DFT results

r2SCAN+D4 predicts that orthorhombic ZrIBr (Pmma, orthorhombic) has a formation energy of -1.26 eV per atom. r2SCAN gives RhPt3Zn4 (I4/mmm) a formation energy of -0.60 eV per atom. r2SCAN+rVV10 gives trigonal Li2PtS3 (P-31m, trigonal) a formation energy of -0.93 eV per atom. In experiments on Sb (amorphous, IV explosive), the formation enthalpy is 2.54 kcal/mol (298 K). r2SCAN+rVV10 predicts that orthorhombic elemental antimony (Imma, orthorhombic) has a formation energy of 0.01 eV per atom. r2SCAN gives tetragonal Ta3W5C7 (P4/mmm, tetragonal) a formation energy of -0.18 eV per atom. r2SCAN+U predicts that MgV2O4 (Imma) has a formation energy of -2.63 eV per atom. PBE predicts that triclinic AgTiF6 (P-1, triclinic) has a formation energy of -2.52 eV per atom. r2SCAN predicts that Chevrel phase CaMo6S8 has a formation energy of -1.03 eV per atom. r2SCAN+rVV10 gives hexagonal Ba2SrI6 (P-62m, hexagonal) a formation energy of -2.05 eV per atom. r2SCAN gives tetragonal PbEu2I6 (P42/m, tetragonal) a formation energy of -1.49 eV per atom. Experimentally, LiNiO2 (R-3m) has a formation enthalpy of -593.2 kJ/mol (powder, 298 K, high-temperature oxide melt drop solution calorimetry). r2SCAN predicts that monoclinic lithium nickelate (C2/c, monoclinic) has a formation energy of -1.54 eV per atom. r2SCAN+U predicts that CsFeO2 (I-4) has a formation energy of -1.62 eV per atom. r2SCAN gives rhombohedral lutetium carbodiimide (R-3c, rhombohedral) a formation energy of -0.92 eV per atom. rev-vdW-DF2 gives triclinic C4H2S4 (P1, triclinic) a formation energy of 0.21 eV per atom. r2SCAN+rVV10 gives monoclinic Ca2BeWN4 (C2, monoclinic) a formation energy of -1.13 eV per atom. r2SCAN+U gives Mn4F11 (P1) a formation energy of -2.76 eV per atom. r2SCAN+rVV10 predicts that tetragonal NaMn2AgBi2 (P4mm, tetragonal) has a formation energy of -0.10 eV per atom. r2SCAN predicts that rhombohedral RbNaAu5 (R-3m, rhombohedral) has a formation energy of -0.22 eV per atom. r2SCAN gives Mg5Ni3Zn2 (Cmcm) a formation energy of -0.16 eV per atom. r2SCAN gives UReB4 (Pbam) (no spin) a formation energy of -0.55 eV per atom. r2SCAN gives tetragonal ZrTi4Be2N2 (I4/mmm, tetragonal) a formation energy of -0.96 eV per atom. r2SCAN gives monoclinic Ba2MnIF5 (C2/m, monoclinic) a formation energy of -3.36 eV per atom. HSE06 gives double perovskite Ba2MnWO6 (Fm-3m) a formation energy of -2.62 eV per atom. r2SCAN+rVV10 gives rhombohedral Cs3W2Br9 (R3m, rhombohedral) a formation energy of -1.22 eV per atom.